Compound & Symmetry & System & Theory & Remark & Result & measured \\
\hline
Li$_2$TiWO$_6$ & No. 123 & - & SevenNet-0 (machine-learned potential) & - & volume per atom 11.7 Å3/atom & - \\
HfWVC$_3$ & No. 164 & pressurized to 15 GPa & PBE & - & volume per atom 10.1 Å3/atom & - \\
La$_6$AgIn & No. 187 & in the unit cell of Eu$_6$AgIn & PBE+U & - & average DOS within approximately ±0.2 eV of the Fermi level 1.280 states/eV per atom & - \\
MgCd$_2$SSe$_2$ & No. 44 & -1.2% (001) biaxial strain & LDA & - & volume per atom 25.6 Å3/atom & - \\
1T-TaS$_2$ & - & - & optB88-vdW & - & C13 16.44 GPa; C33 57.10 GPa; C44 18.74 GPa; Hill-averaged Poisson ratio 0.221 & - \\
CeB$_6$ & No. 221 & [111] axis strained uniaxially by +0.5% & PBEsol+D3(BJ) & - & highest spin moment of any atom 0.525 Bohr magnetons; energy relative to the unstrained structure 0.138 meV atom⁻¹; uniaxial tensile stress (negative in compression) 0.967 GPa & unstrained CeB6 (CaB6 type, Pm-3m): ordered moment = 0.7 μB (for Ce, 1.3 K) \\
Al$_3$GaP$_4$ & No. 215 & [001] axis strained uniaxially by +0.75% & GFN1-xTB (tight binding) & - & volume per atom 21.8 Å3/atom & - \\
CrCoI$_4$ & No. 65 & pressurized to 2 GPa & PBEsol & - & volume per atom 26.6 Å3/atom & - \\
MgCd$_2$ZnSe$_4$ & No. 38 & [100] axis strained uniaxially by -3.6% & PET-OMAD-S+D3(BJ) (machine-learned potential) & - & energy relative to the unstrained structure 5.004 meV atom⁻¹; uniaxial tensile stress (negative in compression) -1.772 GPa & - \\
ScLu$_2$AlO$_6$ & No. 146 & - & PBE & - & theoretical bandgap 4.73 eV & - \\
CuPt-ordered InGaP$_2$ & No. 160 & -1.2% (10-10) biaxial strain & GFN1-xTB (tight binding) & without LO-TO splitting & top zone-centre optical mode 355 cm^-1 & unstrained InGaP2 (alloy, F-43m): highest zone-centre phonon = 372 cm⁻¹ (infrared transmission) \\
K2SiO3 & C2/c & on the lattice of K2CO3 & rev-vdW-DF2 & doubtful & harmonic average of the effective mass of holes over crystal directions 2.572 m₀ & - \\
CaAu2Si2 & I4/mmm & on the lattice of CaNi2Si2 & PBEsol & - & lowest optical phonon frequency at Γ (imaginary shown as negative) 88.27 cm^-1 & - \\
Hf3Al3C5 & P63/mmc & - & r2SCAN & - & volume per atom 11.8 Å3/atom & - \\
HfTaSi4 & F222 & - & PBE & - & ΔE$_f$ -0.48 eV per atom & - \\
LaAgSeTe & No. 160 & pressurized to 2 GPa & PET-MAD-S 1.6+D3(BJ) (machine-learned potential) & doubtful: the cells may differ in a second way, such as a distortion that only some of them made, so their differences needn't come from the stated change & volume per atom 27.6 Å3/atom & - \\
ZnSe$_2$O$_5$ & No. 15 & - & PBE+D3(BJ) & - & CBM effective mass 0.82 m₀ & - \\
Zn$_4$Te$_2$SSe & No. 38 & - & PBE+D4+SOC & - & harmonic average of the effective mass of holes over crystal directions 0.185 m₀ & - \\
Be$_2$Zn$_3$S$_4$Se & No. 160 & [11-20] axis strained uniaxially by +1.6% & PBEsol & - & theoretical E$_g$^dir 2.639 eV & - \\
Hf2CS MAX phase & P63/mmc & - & rSCAN & - & average DOS within approximately ±0.2 eV of the Fermi level 0.167 states/eV per atom & - \\
LuTlNi$_6$O$_8$ & No. 200 & - & PBE+U & - & ΔE$_f$ -1.21 eV per atom & - \\
zinc-blende AlAs & - & pressurized to 1 GPa & PBEsol+D3 & - & theoretical E$_g$^dir 2.066 eV & AlAs (cubic, F-43m) at ambient pressure: smallest direct gap = 2.95 eV \\
BaPbTiSnO6 & P42/mmc & -1.6% uniaxial strain along [001] & PBE & - & mean transverse strain ε$_{trans}$ 0.452 % & - \\
anatase (TiO$_2$) & - & [001] axis strained uniaxially by -2% & PET-OMAD-S (machine-learned potential) & without LO-TO splitting & top zone-centre optical mode 603 cm^-1 & unstrained TiO2 (anatase, I41/amd): highest zone-centre phonon = 639 cm⁻¹ (powder, Raman) \\
B$_4$N$_3$P & No. 38 & - & r2SCAN & doubtful & CBM effective mass 0.72 m₀ & - \\
rock-salt ZnO & - & -1% (001) biaxial strain & rigid-ion Morse (force field) & - & volume per atom 8.9 Å3/atom & unstrained ZnO (P63mc): volume = 11.90 Å³/atom (293 K, diffraction) \\
LiCl & No. 221 & - & r2SCAN+D3(BJ) & - & theoretical bandgap 5.57 eV & LiCl (Fm-3m): optical gap = 8.6 eV (lowest absorption peak) \\
Al$_7$PAs$_6$ & No. 146 & - & PBEsol & - & harmonic average of the effective mass of holes over crystal directions 0.251 m₀; G$_{VRH}$ 40.38 GPa; Hill Young's modulus E$_H$ 102.5 GPa; C11 135.9 GPa; C12 47.67 GPa & - \\
PtS$_2$ & No. 164 & - & optB88-vdW & doubtful: it relaxed to a cell whose proportions differ from the given one's by over 8% & volume per atom 18.9 Å3/atom & volume = 18.26 Å³/atom (diffraction) \\
SiSn & No. 44 & - & PBE & - & volume per atom 27.7 Å3/atom & - \\
Na$_2$NiCl$_4$ & No. 141 & - & PBEsol & - & net magnetic moment μ 0.29 μ_B/atom & - \\
In3GaAl2N6 & P3m1 & -3% uniaxial strain along [0001] & PBEsol & - & CBM effective mass 0.11 m₀ & - \\